DFT results

formula & space group & system & method & remark & result & measured \\
\hline
Cd3Hg2ZnSe6 & Pm & Sb substituting for Se (site 5 of 6), 1 in 12 & HSE06 & doubtful: the run may have ended in a false, metastable or unconverged electronic or spin state & computed largest energy gap near the Fermi level 0.341 eV; computed energy gap between occupied and unoccupied states 0.000 eV; net spin magnetisation per cell 0.000 μB; maximum local spin moment 0.000 μB & - \\
Cu$_{2}$HgBr$_{3}$I & P1 & Cl atom occupying an I lattice site (Cl$_\text{I}$), substituted fraction x = 1/5 & HSE06 & - & computed largest energy gap near the Fermi level 1.738 eV; computed energy gap between occupied and unoccupied states 1.738 eV & - \\
WMo$_{2}$Se$_{2}$Te$_{4}$ & P$\bar{6}$m2 & Sb atom occupying a W lattice site (Sb$_\text{W}$), substituted fraction x = 1/4 & rVV10 & - & computed largest energy gap near the Fermi level 0.215 eV; computed energy gap between occupied and unoccupied states 0.000 eV & - \\
reidite (ZrSiO$_{4}$) & - & Zn atom occupying a Si lattice site (Zn$_\text{Si}$), substituted fraction x = 1/8 & HSE06 & - & computed largest energy gap near the Fermi level 4.855 eV; net spin magnetisation per cell 2 μB; maximum local spin moment 0.321 μB & undoped ZrSiO4 (body-centred tetragonal, I41/amd): band gap 6.5 eV (approximate) \\
H$_{4}$CdCN$_{2}$OCl$_{2}$ & P$\bar{1}$ & Te atom occupying a Cl lattice site (Te$_\text{Cl}$) (2-fold site), substituted fraction x = 1/8 & N12 & - & computed largest energy gap near the Fermi level 2.571 eV; computed energy gap between occupied and unoccupied states 0.340 eV & - \\
MgCd$_{2}$SSe$_{2}$ & Imm2 & As atom occupying a Se lattice site (As$_\text{Se}$), substituted fraction x = 1/10 & HSE06 & - & computed largest energy gap near the Fermi level 0.943 eV; computed energy gap between occupied and unoccupied states 0.943 eV; net spin magnetisation per cell 1 μB; maximum local spin moment 0.388 μB & - \\
AgC$_{2}$N$_{3}$ & Pnma & Se atom occupying a C lattice site (Se$_\text{C}$) (site 2 of 2), substituted fraction x = 1/16 & HSE06 & doubtful & computed largest energy gap near the Fermi level 2.163 eV & - \\
Cu2MoO5 & C2/m & - & r2SCAN & - & computed largest energy gap near the Fermi level 0.705 eV; computed energy gap between occupied and unoccupied states 0.572 eV & - \\
KAuCdS$_{2}$ & P2/c & Se atom occupying a S lattice site (Se$_\text{S}$), substituted fraction x = 1/12 & r2SCAN & - & computed largest energy gap near the Fermi level 2.375 eV; computed energy gap between occupied and unoccupied states 2.375 eV & - \\
GdBi$_{2}$O$_{4}$Cl & P4/mmm & Te atom occupying a Cl lattice site (Te$_\text{Cl}$), substituted fraction x = 1/4 & DD-PBE0 & doubtful: the run may have ended in a false, metastable or unconverged electronic or spin state & computed largest energy gap near the Fermi level 1.308 eV; computed energy gap between occupied and unoccupied states 0.000 eV; net spin magnetisation per cell 28 μB & undoped GdBi2O4Cl (P4/mmm): band gap 2.34 eV (powder, diffuse reflectance) \\
VPO4F & C2/c & neutral V vacancy, 28-atom cell & HSE06 & - & computed largest energy gap near the Fermi level 0.841 eV; computed energy gap between occupied and unoccupied states 0.338 eV; net spin magnetisation per cell 1 μB; maximum local spin moment 0.312 μB & - \\
CsGdS$_{2}$ & R$\bar{3}$m & - & HISS & - & computed largest energy gap near the Fermi level 3.143 eV; computed energy gap between occupied and unoccupied states 3.143 eV; maximum local spin moment 7.014 μB & - \\
Mg$_{2}$C$_{3}$ & Pnnm & Mn atom occupying a Mg lattice site (Mn$_\text{Mg}$), substituted fraction x = 1/16 & HSE06 & - & computed largest energy gap near the Fermi level 2.094 eV; computed energy gap between occupied and unoccupied states 2.094 eV; net spin magnetisation per cell 5 μB; maximum local spin moment 4.205 μB & - \\
Ba$_{2}$SeTe & R$\bar{3}$m & - & PBEsol+D3 & - & computed largest energy gap near the Fermi level 2.052 eV; computed energy gap between occupied and unoccupied states 2.052 eV & - \\
Cd$_{5}$HgS$_{2}$Se$_{4}$ & P3 & - & r2SCAN+D3(BJ)-ATM & - & computed largest energy gap near the Fermi level 0.913 eV; computed energy gap between occupied and unoccupied states 0.913 eV & - \\
GaAl3P2As2 & P-4m2 & neutral Al-on-As antisite, 32-atom cell & HSE06 & - & computed largest energy gap near the Fermi level 0.587 eV; computed energy gap between occupied and unoccupied states 0.000 eV; maximum local spin moment 0.000 μB & - \\
chalcopyrite ZnGeAs$_{2}$ & - & W atom occupying a Ge lattice site (W$_\text{Ge}$), substituted fraction x = 1/10 & DD-r2SCANH & - & computed largest energy gap near the Fermi level 0.937 eV; computed energy gap between occupied and unoccupied states 0.937 eV; net spin magnetisation per cell 2 μB; maximum local spin moment 1.213 μB & undoped ZnGeAs2 (chalcopyrite, I-42d): band gap 1.15 eV (300 K) \\
LiNbO3-type ZnSnO3 & R3c & P substituting for Sn, 1 in 8 & HSE06 & - & computed largest energy gap near the Fermi level 2.643 eV; computed energy gap between occupied and unoccupied states 0.000 eV & undoped ZnSnO3 (R3c): band gap 3.4 eV \\
Ba$_{2}$Se$_{3}$ & Cmc2$_{1}$ & Cs atom occupying a Ba lattice site (Cs$_\text{Ba}$), substituted fraction x = 1/12 & r2SCAN & - & computed largest energy gap near the Fermi level 1.159 eV; computed energy gap between occupied and unoccupied states 0.116 eV & - \\
Pb2STe & P-1 & Sn substituting for Pb (next to 4 S and 2 Te), 1 in 16 & r2SCAN50 & doubtful: the cells may differ in a second way, such as a distortion that only some of them made, so their differences needn't come from the stated change & computed largest energy gap near the Fermi level 2.741 eV; computed energy gap between occupied and unoccupied states 2.741 eV & - \\
MnSe & P4/nmm & Bi atom occupying a Se lattice site (Bi$_\text{Se}$), substituted fraction x = 1/16 & LDA & - & computed largest energy gap near the Fermi level 0.605 eV; computed energy gap between occupied and unoccupied states 0.000 eV & undoped MnSe (NaCl type, Fm-3m): band gap 2.5 eV \\
BaSiO3 & P212121 & Se substituting for O (site 2 of 3), 1 in 24 & r2SCAN & - & computed largest energy gap near the Fermi level 4.582 eV; computed energy gap between occupied and unoccupied states 4.582 eV & - \\
chalcopyrite CuGaTe$_{2}$ & - & - & DD-RSH-CAM & - & computed largest energy gap near the Fermi level 1.459 eV; computed energy gap between occupied and unoccupied states 1.459 eV & band gap 1.23 eV (chalcopyrite) \\
MnPO4 & Pnma & Ti substituting for Mn, 12.5% Ti & r2SCAN & not the ground state & computed largest energy gap near the Fermi level 0.447 eV; computed energy gap between occupied and unoccupied states 0.000 eV & - \\
Ca6SnO8 & Fm-3m & H substituting for O (6-fold site), 1 in 16 & HSE06 & - & computed largest energy gap near the Fermi level 4.455 eV; computed energy gap between occupied and unoccupied states 0.000 eV & - \\
Ba$_{2}$LaTaO$_{6}$ & R$\bar{3}$ & - & MS1 & - & computed largest energy gap near the Fermi level 4.082 eV; computed energy gap between occupied and unoccupied states 4.082 eV & - \\
Ag$_{3}$NO$_{3}$Se & R3c & - & TM & - & computed largest energy gap near the Fermi level 0.724 eV; computed energy gap between occupied and unoccupied states 0.724 eV & - \\
Ca$_{2}$Ga$_{2}$O$_{5}$ & Ima2 & Al atom occupying a Ga lattice site (Al$_\text{Ga}$) (6-fold site), substituted fraction x = 1/8 & LDA & - & computed largest energy gap near the Fermi level 2.548 eV; computed energy gap between occupied and unoccupied states 2.548 eV & - \\
Cs$_{2}$Li$_{3}$GaO$_{4}$ & Ibam & - & HSE06 & - & computed largest energy gap near the Fermi level 5.519 eV; computed energy gap between occupied and unoccupied states 5.519 eV & - \\
AgCd2InS4 & Cm & Sb substituting for Cd (site 2 of 2), 1 in 8 & HSE06 & doubtful: the run may have ended in a false, metastable or unconverged electronic or spin state & computed largest energy gap near the Fermi level 1.423 eV & - \\
SnSi$_{3}$Ge$_{4}$ & Pm & - & SCAN+rVV10 & - & computed largest energy gap near the Fermi level 0.287 eV; computed energy gap between occupied and unoccupied states 0.287 eV & - \\
GeKS4Y & P21 & substitutional Te on the S site (Te_S) (site 3 of 4), 1 in every 16 substituted & PBEsol & - & computed largest energy gap near the Fermi level 1.901 eV; computed energy gap between occupied and unoccupied states 1.901 eV & undoped GeKS4Y (P21): band gap 3.15 eV \\